Formula & Space group & observed & Theory & Result \\
\hline
rock-salt silver fluoride & No. 225 & a = 4.92 Å (rocksalt, 298 K) & vdW-DF-cx & length of lattice vector a 4.913 Å \\
europium phosphate (EuPO4) & No. 14 & b = 6.862 Å (diffraction, on the paper's own axes) & HSE06+D3 & length of lattice vector a 6.307 Å; b 6.837 Å; unit cell dimension c 7.974 Å; angle β between lattice vectors a and c 126.33 ° \\
Rb3Nb2AsSe11 & No. 9 & - & r2SCAN+rVV10 & length of lattice vector a 15.099 Å; b 13.216 Å; unit cell dimension c 10.045 Å; angle β between lattice vectors a and c 99.97 ° \\
hcp terbium & No. 194 & a = 3.6, c = 5.69 Å (hcp, 298 K) & revPBE & length of lattice vector a 3.679 Å; unit cell dimension c 5.729 Å \\